Simulation summary

Formula  Space group  Functional  Volume [Å³ per atom]  measured
InAlTe3  R-3, rhombohedral  PET-MAD-S 1.6 (machine-learned potential)  29.7  -
SnSiO4  Cmmm  DFT (PBE)  10.2  -
Nb3Au  Pm-3n, cubic  rev-vdW-DF2  17.8  volume 17.66 Å³/atom (diffraction)
TiIrBr6  C2/c, monoclinic  rev-vdW-DF2  26.7  -
rutile (titanium dioxide)  -  DFT (LDA)  10.1  volume 10.41 Å³/atom (diffraction)
CaSnF2I2  P4mm, tetragonal  DFT (LDA)  23.1  -
Y2Sc2AlInN6  Cm  PET-OMat-S (machine-learned potential)  12.5  -
Li2AgSb  Cmcm  DFT (PBE)  20.7  Li2AgSb (F-43m): volume 17.83 Å³/atom (diffraction)